Crystal  Space group  System  Theory  Remark  Net magnetic moment [μB/atom]  experimental value
FeCoPtNi  Pmm2, #25  -  r2SCAN meta-GGA  -  1.49  FeCoPtNi (alloy, Fm-3m): saturation moment per atom 1.452 μB (50 K, isothermal magnetization)
CaFe3Ru4O12  Im-3, #204  -  PBE+U  -  0.20  -
V2SSe3  P3m1  -  vdW-DF-cx  -  0.27  -
TiVO4  I-4m2  +4.5% shear strain between [110] and [001]  DFT-LDA  -  0.15  -
CoPtMnNi  P4mm, #99  -  WC  -  1.22  -
Fe2CoNi  R-3m, #166  -  LAK  -  2.03  -
Zr2VSe6  -  ultrathin sheet  DFT (PBE)  -  0.13  -
PdCo2MnNi4  P-4m2  -  r2SCAN meta-GGA  -  1.31  -
SrMn4O8  R-3m, #166  -  DFT (PBEsol)  -  0.77  -
half-Heusler IrMnSb  -  -  rSCAN  -  1.09  saturation moment per atom 1.27 μB (C1_b half-Heusler)
NdAuPb  P63mc, #186  in the unit cell of NdAuSn  DFT (PBEsol)  -  1.09  -
MnCuF4  Cmmm, #65  in the unit cell of MnFeF4  DFT (PBEsol)  -  0.67  -
MnZnPI  Cm, #8  (010) biaxial strain, ε = +0.75%  DFT (PBE)  -  0.00  -
tolbachite (CuCl2)  -  applied [100]–[010] shear of +1.5%  rev-vdW-DF2  -  0.00  -
BaGd  Pm-3m, #221  -  DFT (PBE)  -  3.83  -
Ni  Fm-3m  -0.75% biaxial strain in the (001) plane  WC  -  0.65  unstrained Ni (fcc, Fm-3m): saturation moment per atom 0.616 μB (ground state, T = 0)
SrFeSiO2  P4/mmm  -  DFT (PBEsol)  -  0.49  -
Fe2Co3Pt3  P-4m2  +3% shear strain between [001] and [100]  DFT (PBEsol)  -  1.48  -
FeCo2Te4  C2/m, #12  at p = 10 GPa  DFT (PBE)  -  0.10  -
calcite-type FeBO3  R-3c, #167  +1.6% [0001] uniaxial strain  DFT (PBEsol)  not the ground state  0.92  -
YCo4B  P6/mmm, #191  FM state  DFT (PBE)  -  0.62  YCo4B (CeCo4B type, P6/mmm): saturation moment per atom 0.442 μB (4.2 K)
Co5Pd3Pb2Ge2  Pmm2  at 4.5 GPa  r2SCAN meta-GGA  -  0.55  -
Fe3Ge  Pm-3m  -  DFT (PBE)  doubtful  1.70  saturation moment per atom 1.65 μB (cubic L1_2 (ε1), 0 K)
AgCuMn2As2  Pm, #6  -0.75% [100] uniaxial strain  DFT-LDA  -  0.00  -
rutile-type FeF2  -  +1% [100] uniaxial strain  DFT (PBE)  -  0.00  FeF2 (amorphous): saturation moment per atom 1.3 μB (film, approximate; saturated at high field, below 21 K, magnetization)
CoZnO2  P-6m2, #187  -  DFT (PBEsol)  -  0.75  -
La2RuAlO6  P4/mmm, #123  at p = 12 GPa  TPSS  -  0.07  -
LiTi2Te4  Fd-3m, #227  -  DFT (PBEsol)  -  0.13  -
MnNbAs2  P-3m1, #164  -  DFT (PBE)  doubtful: it relaxed to a cell whose proportions differ from the given one's by over 8%  0.87  -
IrCuF8  Imm2  -  DFT (PBE)  -  0.20  -
CoIr  R-3m  -  DFT (PBE)  not the ground state  0.73  -
LaMnSbO  P4/nmm, #129  in the unit cell of LaZnSbO  DFT (PBE)  -  0.95  -